Calculated properties

| formula | space group | system | experiment | theory | remark | theoretical band gap [eV] |
|---|---|---|---|---|---|---|
| MgO | - | - | band gap = 7.8 eV | B3LYP | - | 6.91 |
| beta-Bi2Mo2O9 | - | - | optical gap = 2.7 eV (direct transition assumed, diffuse reflectance Tauc plot) | MS2 | - | 2.78 |
| Dy2S3 | Pnma | r²SCAN-relaxed geometry | band gap = 1.77 eV (orthorhombic) | LC-ωPBE | 4f levels left out | 6.11 |
| Li2B4O7 | I4_1cd | - | optical gap = 7.3 eV (absorption edge) | DFT-PBE | - | 5.64 |
| ZnSc2S4 thiospinel | - | r²SCAN-relaxed geometry | band gap = 2.07 eV (powder, diffuse reflectance) | r²SCANh | - | 1.55 |
| calcite-type VBO3 | - | - | - | HSEsol | - | 2.58 |
| SrSn2Se4 | Fdd2 | on the r2SCAN+rVV10 structure | - | G₀W₀@r²SCAN, plus r²SCAN's shift by spin-orbit coupling | it relaxed far from the starting structure | 2.20 |
| cubic Gd2O3 | - | - | band gap = 5.4 eV (cubic) | DFT-PBEsol | - | 3.07 |
| tetragonal CsAuI3 perovskite | - | after r2SCAN+rVV10 structural relaxation | band gap = 1.31 eV (mixed-valence double perovskite, direct) | DD-r²SCANH | without spin–orbit coupling, which may invert its bands | 0.79 |
| Cu3N | Pm-3m | - | band gap = 1.75 eV | HSE06+D3 | - | 0.79 |
| CsYZnSe3 | Cmcm | - | band gap = 2.29 eV ((001) face, optical) | B3LYP | - | 3.41 |
| Tl2BiP2S7 | C2/c | - | - | r²SCAN0 | - | 3.84 |